formula & space group & functional & remark & result & experimental value \\
\hline
Ru (10$\bar{1}$1) (P6$_3$/mmc) on Ag$_2$ZnSiS$_4$ (010) (Pc), lattice match 2 & - & r²SCAN+rVV10 with HSE06 band edges & this method failed a lab check: a barrier's change between two metals on one substrate & Schottky barrier to the conduction band 1.33 eV; Schottky barrier to the valence band 1.65 eV & - \\
CuGaS$_2$ (110) (I$\bar{4}$2d) deposited on Sr$_2$SnS$_4$ (100) (Ama2) & - & r²SCAN+rVV10 with HSE06 band edges & - & valence band offset E$_v$(CuGaS$_2$) − E$_v$(Sr$_2$SnS$_4$) 1.44 eV; conduction band offset E$_c$(CuGaS$_2$) − E$_c$(Sr$_2$SnS$_4$) 0.0397 eV & - \\
GaP/AlP heterojunction grown on In$_{0.1875}$Al$_{0.8125}$P(110) & - & HSE06 + spin-orbit coupling & - & conduction band offset E$_c$(AlP) − E$_c$(GaP) -0.542 eV; valence band offset E$_v$(GaP) − E$_v$(AlP) 0.608 eV; calculated energy gap of GaP 2.10 eV; calculated energy gap of AlP 2.17 eV & the interface of AlP with GaP (zincblende): valence band offset = 0.55 eV (GaP's edge is the higher) \\
barium cadmium oxide BaCdO$_2$ & P3$_1$21 & r²SCAN & - & average volume per atom 20 Å³/atom & BaCdO2 (Pnma): volume = 16.86 Å³/atom (diffraction) \\
C (100) (Fd$\bar{3}$m)/SrTiO$_3$ (100) (Pm$\bar{3}$m) stack & - & r²SCAN+rVV10 & - & work of interfacial separation 2.90 J m-2; minimum interfacial distance 1.41 Å & - \\
Sr$_2$In$_2$O$_5$ (100) (Ima2)/Te (10$\bar{1}$0) (P3$_1$21) stack, lattice match 2 & - & r²SCAN+rVV10 & - & work of interfacial separation 1.14 J m-2; minimum interfacial distance 1.92 Å; interfacial dipole -1.87 eV & - \\
BaTe$_2$ (112) (I4/mcm) deposited on BaTiO$_3$ (11$\bar{2}$0) (R3m) & - & r²SCAN+rVV10 with HSE06 band edges & - & valence band offset E$_v$(BaTe$_2$) − E$_v$(BaTiO$_3$) 3.03 eV; conduction band offset E$_c$(BaTe$_2$) − E$_c$(BaTiO$_3$) 0.441 eV & - \\
Os (0001)–ML ZrSe$_3$ interface & - & r²SCAN+rVV10 & the sheet didn't stay whole & unrelaxed interfacial cleavage energy 2.05 J m-2; vertical distance between the monolayer and the surface 2.44 Å; WF of the contact 5.50 eV; vacuum-level shift ΔE$_{vac}$ upon sheet adsorption -0.592 eV & - \\